| crystal | symmetry | case | functional | cell volume per atom [Å³ per atom] | experiment |
|---|---|---|---|---|---|
| InAlSb2 | P-4m2, No. 115 | at a pressure of 1 GPa | GGA-PBEsol | 31.0 | - |
| ZnTe | F-43m, No. 216 | - | bond-order (force field) | 27.4 | volume 28.22 Å³/atom (diffraction) |
| Cd2Zn4S3Se3 | P3m1 | - | r²SCAN | 23.0 | - |
| Ti4PAsBiSb | P2/m, No. 10 | +1.5% (001) biaxial strain | MACE-MPA-0 (machine-learned potential) | 19.4 | - |
| CsCl-type RuZr | - | - | HSE | 17.1 | volume 17.16 Å³/atom (diffraction) |
| Hg2AlGa3Se4 | Cm, No. 8 | - | GGA-PBEsol | 26.5 | - |
| CaRh2GaSi | I4mm, No. 107 | - | r²SCAN | 17.4 | - |
| V6IrAl | Pm-3, No. 200 | - | HSE12 | 13.2 | - |
| c-Zr3N4 | - | +2% (001) biaxial strain | GGA-PBEsol | 11.0 | unstrained Zr3N4 (I-43d): volume 10.94 Å³/atom (diffraction) |
| MgZn3Zr4Bi4 | I4mm, No. 107 | - | GGA-PBEsol | 22.5 | - |
| ScAgCuIn | F-43m, No. 216 | - | SevenNet-l3i5 (machine-learned potential) | 18.1 | - |
| NiAs-type BaO | P63/mmc | -1% biaxial strain in the (11-20) plane | sX-LDA | 19.0 | - |